K3VO4 (I-42m): calculated and measured properties

Lattice constant a. Calculations give 5.607 Å with HSE06 hybrid DFT, 5.548 Å with DFT (PBEsol) and 5.596 Å with r2SCAN meta-GGA. In the lab it is 5.93 Å (β, powder, X-ray diffraction).

Volume. Calculations give 20.28 Å³/atom with HSE06 hybrid DFT, 20.09 Å³/atom with r2SCAN meta-GGA, 20.1 Å³/atom with r2SCAN+SOC, 20.29 Å³/atom with PET-OMat-S+D3(BJ) (machine-learned potential), 18.13 Å³/atom with r2SCAN+D3, 19.82 Å³/atom with DFT (PBEsol), 21.02 Å³/atom with PET-OMat-S (machine-learned potential), 18.61 Å³/atom with DFT-LDA, 20.07 Å³/atom with PET-MAD-S 1.6 (machine-learned potential), 18.74 Å³/atom with LDA+U and 18.11 Å³/atom with r2SCAN+rVV10. Measurements give 17.82 Å³/atom (diffraction).

Lattice constant c. Calculations give 10.27 Å with DFT (PBEsol), 10.27 Å with r2SCAN meta-GGA and 10.32 Å with HSE06 hybrid DFT. In the lab it is 8.11 Å (β, powder, X-ray diffraction).